PET-MAD-S 1.6+D3(BJ) (machine-learned potential) predicts that K3RbI4 (space group No. 65) (remark: without LO-TO splitting) has a highest zone-center phonon of 126 cm-1.
HSE06 predicts that Mg3BN3 (space group P4/mmm) (at 8 GPa) has a computed band gap of 1.31 eV.
r2SCAN predicts that PdRh2 (space group No. 71) has a density of states within about 0.2 eV of the Fermi level of 1.714 states/eV per atom, a mean Fermi velocity of 3.193 10⁵ m/s, a Drude plasma energy (mean over directions) of 6.730 eV and a resistivity times mean free path, ρλ (mean over directions) of 4.426 10⁻¹⁶ Ω m².
PET-OMAD-S (machine-learned potential) predicts that Al4N3As (space group No. 25) has a lowest optical phonon at the zone centre (negative if imaginary) of 134.2 cm⁻¹.
r2SCAN predicts that LaS2 (space group No. 12) has a lowest optical phonon at the zone centre (negative if imaginary) of 70.60 cm⁻¹.
N12 predicts that NiAlGe (space group No. 216) (at 4 GPa) has a computed band gap of 0.00 eV.
PBEsol predicts that V2Zn2C (space group No. 166) has a resistivity at 300 K of 46.1 μΩ cm.
r2SCAN predicts that Al4BP5 (space group No. 160) (fixed Al4BAs5 cell) has a mean distance to the nearest neighbour of 2.329 Å and a mean distance from the P site to its first shell of neighbours of 2.392 Å.
Stillinger-Weber (force field) gives CdHg3SSe2Te (space group No. 8) a volume of 28.6 Å³/atom.
HSE06 predicts that InNbO4 (space group P2/c) (at 4 GPa) (remark: without LO-TO splitting) has a highest zone-center phonon of 843 cm-1. In the lab, InNbO4 (P2/c) at ambient pressure shows a highest zone-centre phonon of 817 cm⁻¹ (powder, Raman spectroscopy).
WC predicts that RhNiIn2 (space group Fm-3m) has a formation energy of -0.26 eV/atom.
PBEsol predicts that Mo4Cu (space group No. 2) has a volume of 14.7 Å³/atom.
LDA gives MnTe (space group No. 194) (remark: not the ground state) a density of states within about 0.4 eV of the Fermi level of 1.215 states/eV per atom, a spin polarisation near the Fermi level of -47.16 % and a largest spin moment on one atom of 3.209 μB. Experiment gives MnTe (P63/mmc) an ordered moment of 4.62 μB (for Mn, at 2 K, by neutron diffraction, on a single crystal).
HSE06 gives Sr2PtCo3 (space group R-3m) a lowest optical phonon at the zone centre (negative if imaginary) of 59.19 cm⁻¹.
LDA gives Zn2SeTe (space group No. 156) (remark: doubtful: it includes the strain energy of another functional's geometry) a formation energy of -0.47 eV/atom.
HSE06 predicts that TaZr2 (space group Cmmm) (on the lattice of TaNb2) has a computed band gap of 0.00 eV.
PET-OMat-S (machine-learned potential) predicts that YAlSi (space group No. 187) has a formation energy of -0.60 eV/atom.
PBEsol gives In4Al3P6Sb (space group No. 8) a hole mass (harmonic mean over directions) of 0.219 m_e, a shear modulus (Hill average) of 34.95 GPa, a Young's modulus (Hill average) of 89.85 GPa, a Poisson's ratio (Hill average) of 0.285 and a Vickers hardness (empirical estimate) of 5.278 GPa.
r2SCAN gives OsGaTl (space group No. 107) a density of states within about 0.2 eV of the Fermi level of 0.204 states/eV per atom and a mean Fermi velocity of 4.931 10⁵ m/s.
PBEsol gives Hf2ZnGa (space group No. 225) a density of states within about 0.2 eV of the Fermi level of 0.838 states/eV per atom, a mean Fermi velocity of 3.770 10⁵ m/s, a Drude plasma energy (mean over directions) of 5.062 eV and a resistivity times mean free path, ρλ (mean over directions) of 9.567 10⁻¹⁶ Ω m².
r²SCAN+SOC gives Pt4Pd3Si (space group No. 139) (under +3.38% shear between [110] and [001]) a density of states within about 0.2 eV of the Fermi level of 0.898 states/eV per atom.
r2SCAN gives wolframite-type ScNbO4 (space group No. 13) (uniaxial strain ∥ [001]: -2%) a longest distance from O to its first shell of neighbours of 2.206 Å and a mean transverse strain of 0.623 %.
PBEsol+DMFT gives Ni5SbTe2 (space group I4/mmm) a largest lasting moment of a d shell in the paramagnet of 0.083 μB, a largest instantaneous moment of a d shell of 0.985 μB and a mass enhancement of the quasiparticles of 1.371.
HSE06 gives TaCr2Mn (space group No. 216) (+2.4% (111) biaxial strain, out-of-plane dimension fixed) (remark: without LO-TO splitting) a highest zone-center phonon of 292 cm-1.
OFR2 predicts that Mg4Te3O (space group No. 215) has a computed smallest direct gap of 0.657 eV.
r2SCAN gives SrPdAg4 (space group No. 216) a resistivity at 300 K of 21.5 μΩ cm.
PET-OMAD-S (machine-learned potential) gives Hf2ZrS6 (space group Cm) (+2% uniaxial strain along [100]) an energy relative to the unstrained cell of 2.664 meV/atom and a uniaxial stress, positive in tension of 1.974 GPa.
r²SCAN+D3(BJ) predicts that AcKSe2 (space group No. 166) ((0001)-plane biaxial strain: -3%) has an energy relative to the unstrained cell of 14.62 meV/atom and a mean in-plane stress, positive in tension of -2.361 GPa.
HSE06+D3(BJ) predicts that W2Mo2S7Se (space group No. 156) has a computed band gap of 1.08 eV.
B1WC gives HgBi2F8 (space group C2/m) a computed smallest direct gap of 4.807 eV.
r2SCAN predicts that KRbAg2ZrTe4 (space group No. 3) (remark: without LO-TO splitting) has a highest zone-center phonon of 229 cm-1.
SCAN gives Hf2NbCN (space group No. 160) (remark: doubtful: it includes the strain energy of another functional's geometry) a formation energy of -1.16 eV/atom.